DFT results

When Pb2Cd3SeTe4 in I4mm is calculated with SevenNet-0 (machine-learned potential), the mean atomic volume is 30.7 Å^3/atom.
When Ti₆Co₅Ni in Immm, orthorhombic is calculated with EAM (force field), the mean atomic volume is 14.2 Å^3/atom.
We ran PBEsol on TaV₅Rh₂ in P4̄m2, tetragonal and found that its mean atomic volume is 13.8 Å^3/atom.
When GaAl₂B₂Sb₅ in R3m, rhombohedral (ordering with R3m symmetry, 20% of pairs unlike) is calculated with PET-OMAD-S (machine-learned potential), the mean atomic volume is 24.2 Å^3/atom.
When Pt₂ZnGe₂ in P3̄m1, trigonal is calculated with TM (remark: doubtful: the cell isn't fully relaxed), the mean atomic volume is 16.5 Å^3/atom.
When Sr₂CrSbO₆ in C2/m, monoclinic (FM configuration) is calculated with LDA, the mean atomic volume is 11.9 Å^3/atom.
We ran r²SCAN on ZnCrF₆ in R3̄, rhombohedral and found that its mean atomic volume is 11.9 Å^3/atom.
We ran vdW-DF3-opt2 on NaAu₃ZrTe₄ in P4̄2m, tetragonal and found that its mean atomic volume is 30.3 Å^3/atom.
We ran LDA+U on LuScCu2O2Se2 in P4mm (-4.5% uniaxial strain along [110]) and found that its mean atomic volume is 14.2 Å^3/atom.
When NbW5Mo in Fmm2 (+1.5% biaxial strain in the (001) plane) is calculated with r²SCAN, the mean atomic volume is 16.4 Å^3/atom.
We ran r²SCAN on Ga₂Sn₄BiAs in P1, triclinic and found that its mean atomic volume is 31.4 Å^3/atom.
When Ru2CuAl6 in C2/m (at 10 GPa) is calculated with PBEsol, the mean atomic volume is 13.1 Å^3/atom.
We ran r²SCAN on Pb₃S₂Te in P3̄m1, trigonal (ordering with P3m1 symmetry, 33% of pairs unlike) and found that its mean atomic volume is 29.2 Å^3/atom.
When Sr₂FeNbO₆ (strontium iron niobate) in C2/m, monoclinic is calculated with r²SCAN (remark: not the ground state), the mean atomic volume is 12.5 Å^3/atom.
We ran PBEsol on TaCo in Pm3̄m, cubic (remark: not the ground state) and found that its mean atomic volume is 14.0 Å^3/atom.
When Y₂CoPt₃Si₄ in P4̄m2, tetragonal is calculated with HSE12s (remark: doubtful), the mean atomic volume is 16.8 Å^3/atom.
We ran r²SCAN on Cu4AlInS6 in Cm (+2% uniaxial strain along [001]) and found that its mean atomic volume is 19.1 Å^3/atom.
When Fe7Co in I4/mmm is calculated with SevenNet-0 (machine-learned potential), the mean atomic volume is 11.4 Å^3/atom.
When Cs₄Ca₂Cl₄IBr₃ in Amm2, orthorhombic (-0.5% strain applied along the [010] axis) is calculated with r²SCAN, the mean atomic volume is 38.7 Å^3/atom.
When WTa₅Al₂ in P4̄m2, tetragonal is calculated with EAM (force field), the mean atomic volume is 18.2 Å^3/atom.
We ran r²SCAN on Au₅In₂ in Cccm, orthorhombic and found that its mean atomic volume is 19.2 Å^3/atom.
When Ti₂Ni₄ZnAl in P3̄m1, trigonal (-1.2% strain applied along the [11̄00] axis) is calculated with HISS, the mean atomic volume is 12.8 Å^3/atom.
In the lab, KO3I (P1) shows a volume of 17.76 Å³/atom (diffraction). We ran SevenNet-0 (machine-learned potential) on KO₃I in P2₁/m, monoclinic (remark: doubtful: it relaxed to a cell whose proportions differ from the given one's by over 8%) and found that its mean atomic volume is 21.2 Å^3/atom.
When Gd₃S₂F₄ in I4/mmm, tetragonal (+1.5% strain applied along the [001] axis) is calculated with PET-OMat-S (machine-learned potential), the mean atomic volume is 17.1 Å^3/atom.